HSE06 hybrid DFT gives the Mn_Ti defect in RhTi2 (space group I4/mmm) (1 in 18) a density of states within about 0.4 eV of the Fermi level of 0.384 states/eV per atom, a spin polarisation near the Fermi level of 9.22 % and a largest spin moment on one atom of 4.140 μB.

TASK predicts that the V_Se^× defect (site 6 of 7) in W3TaSSe7 (space group Cm) (24-atom cell) (remark: doubtful: the cells may differ in a second way, such as a distortion that only some of them made, so their differences needn't come from the stated change) has a density of states within about 0.4 eV of the Fermi level of 0.196 states/eV per atom.

DFT (PBEsol) gives Al6CuLi3Ni2Zr6 (space group P-6) a density of states within about 0.4 eV of the Fermi level of 0.601 states/eV per atom and an energy of mixing from Zr3NiCu2Al3 and Zr3NiLi2Al3 in the P-62m structure of 1.171 meV/atom.

DFT (PBEsol) predicts that Al2Ta3Zr3C4 (space group P3m1) has a density of states within about 0.4 eV of the Fermi level of 0.319 states/eV per atom.

rVV10 gives Al10Ni3CoTi2 (space group Amm2) a density of states within about 0.4 eV of the Fermi level of 0.374 states/eV per atom.

r2SCAN meta-GGA gives the Mo_Nb defect (next to 2 C and 4 N) in Nb3TiC2N2 (space group I4/mmm) (1 in 12) a density of states within about 0.4 eV of the Fermi level of 0.424 states/eV per atom.

optB88-vdW gives L21 AlCo2Ti a density of states within about 0.4 eV of the Fermi level of 0.587 states/eV per atom, a spin polarisation near the Fermi level of 39.21 % and a largest spin moment on one atom of 0.564 μB. When it is measured, the ordered moment is 0.35 μB (for Co).

r²SCAN+rVV10 predicts that NiFe8Y3 (space group R-3m) has a density of states within about 0.4 eV of the Fermi level of 0.670 states/eV per atom, a spin polarisation near the Fermi level of -47.61 % and a largest spin moment on one atom of 2.707 μB.

DFT (PBEsol) gives the Li_Fe defect in iron monoboride (space group Cmcm) (1 in 12) a density of states within about 0.4 eV of the Fermi level of 0.667 states/eV per atom, a spin polarisation near the Fermi level of -42.64 %, a net spin moment of the cell of 10.16 μB and a largest spin moment on one atom of 1.271 μB.

HSE06 hybrid DFT gives the Hf_Cr defect in rock-salt chromium nitride (space group Fm-3m) (25% Hf) (remark: not the ground state) a density of states within about 0.4 eV of the Fermi level of 0.156 states/eV per atom, a spin polarisation near the Fermi level of 11.42 %, a net spin moment of the cell of 8.726 μB and a largest spin moment on one atom of 2.695 μB.

HSE06 hybrid DFT predicts that hollandite Cr4KO8 has a density of states within about 0.4 eV of the Fermi level of 0.091 states/eV per atom, a spin polarisation near the Fermi level of 100 % and a largest spin moment on one atom of 2.139 μB.

HSE06 hybrid DFT predicts that the V_Si^× defect (next to 4 Si, 2 Ti and 2 Zr) in ordered Zr0.5Ti0.5CuSi2 (space group P4mm) (32-atom cell) has a density of states within about 0.4 eV of the Fermi level of 0.344 states/eV per atom.

HISS gives Al3Pt5 (space group Pbam) a density of states within about 0.4 eV of the Fermi level of 0.218 states/eV per atom.

r²SCAN-L gives CsCl-type cobalt monosilicide a density of states within about 0.4 eV of the Fermi level of 0.588 states/eV per atom, a spin polarisation near the Fermi level of -57.81 % and a largest spin moment on one atom of 0.739 μB.

DFT (PBEsol) predicts that the Te_Se defect in La2AsSe (space group P4/mmm) (1 in 8) has a density of states within about 0.4 eV of the Fermi level of 0.390 states/eV per atom.

DFT (PBEsol) predicts that a neutral La vacancy in L12 LaSn3 (space group Pm-3m) (32-atom cell) has a density of states within about 0.4 eV of the Fermi level of 0.540 states/eV per atom.